ZrHfCO (space group P3m1)
functional: PBEsol
product of resistivity and electron mean free path, averaged over directions: 21.50 10⁻¹⁶ Ω m²
resistivity–mean free path product in the basal plane: 31.07 10⁻¹⁶ Ω m²
ρλ figure of merit for c-axis transport: 13.31 10⁻¹⁶ Ω m²
Poisson's ratio from the Hill-averaged bulk and shear moduli: 0.252
aggregate compressional wave velocity VP: 6.194 km s⁻¹
transverse elastic wave velocity in the polycrystal: 3.566 km s⁻¹

Zr3Al (space group Pm-3m), at 2 GPa
functional: PET-MAD-S 1.6 (machine-learned potential)
atomic volume: 21 Å3/atom
lab value: Zr3Al (Pm-3m) at ambient pressure: volume = 21.18 Å³/atom (diffraction)

AlCuRu2 (space group Fm-3m)
functional: PBEsol
ΔEf: -0.1 eV/atom

zinc-blende aluminum phosphide, -2% biaxial strain parallel to (001)
functional: r2SCAN
calculated Eg^dir: 3.951 eV
lab value: unstrained AlP (F-43m): smallest direct gap = 3.62 eV

PtAg2 (space group P-3m1), on the lattice of PtCu2
functional: PBEsol
ab-plane electron-phonon resistivity at room temperature: 1.385 μΩ·cm
c-axis electron-phonon resistivity at room temperature: 1.278 μΩ·cm
electron-phonon coupling strength λ: 0.098
mean free path le of conduction electrons at room temperature: 70.64 nm

Cu2TaTi (space group Pmmm)
functional: revPBE
atomic volume: 15 Å3/atom

WC-type molybdenum monocarbide
functional: PBE
atomic volume: 10 Å3/atom

2H-silver gallium oxide
functional: PET-OMAD-S (machine-learned potential)
modulus of rigidity (Hill average): 45.59 GPa
Hill-averaged Young's modulus: 124.0 GPa
elastic stiffness c11: 232.7 GPa
elastic stiffness c12: 84.98 GPa
elastic stiffness c13: 77.97 GPa
elastic stiffness c33: 418.6 GPa

zinc-blende cadmium selenide (space group F-43m)
functional: LDA
atomic volume: 28 Å3/atom
lab value: CdSe (P63mc): volume = 28.05 Å³/atom (diffraction)

Cu2Ga (space group I4/mmm), using the ScCu2 cell parameters
functional: PBEsol
mean distance to the closest neighbouring atom: 2.655 Å
average distance from the Ga site to its 10 nearest neighbors: 2.702 Å

Ti (space group P6/mmm), at 6 GPa
functional: MEAM (force field)
remark: without LO-TO splitting
highest Γ-point phonon frequency: 272 cm^-1

ZnCa2N2 (space group I4/mmm)
functional: PBEsol on HSE06 bands with spin–orbit coupling
hole mobility at room temperature averaged over x, y and z: 31.36 cm²/Vs
μh in the basal plane at room temperature: 39.16 cm²/Vs
300 K hole mobility along the crystallographic c axis: 15.77 cm²/Vs

Ge5C (space group I-4m2)
functional: PBEsol
N(E) within ~0.2 eV of EF: 0.112 states/eV per atom
modulus of rigidity (Hill average): 54.08 GPa
Hill-averaged Young's modulus: 134.4 GPa
elastic stiffness c11: 154.2 GPa
elastic stiffness c12: 49.69 GPa
elastic stiffness c13: 56.84 GPa

cubic strontium fluoride, at a pressure of 12 GPa
functional: PBEsol
atomic volume: 14 Å3/atom
lab value: SrF2 (Fm-3m) at ambient pressure: volume = 16.26 Å³/atom (diffraction)

IrRu2 (space group P-3m1)
functional: PBEsol
elastic stiffness c13: 161.2 GPa
elastic stiffness c33: 747.6 GPa
elastic stiffness c44: 212.3 GPa
Drude plasma energy ħω_p averaged over directions: 9.298 eV
unscreened plasma energy in the basal plane: 9.903 eV
Drude plasma frequency for light polarized along c: 7.952 eV

BeZnSe2 (space group R3m), +1.5% biaxial strain in the (0001) plane
functional: PET-MAD-S 1.6 (machine-learned potential)
strain-induced change in total energy: 3.972 meV/atom
mean in-plane stress σ∥ (positive = tensile): 2.078 GPa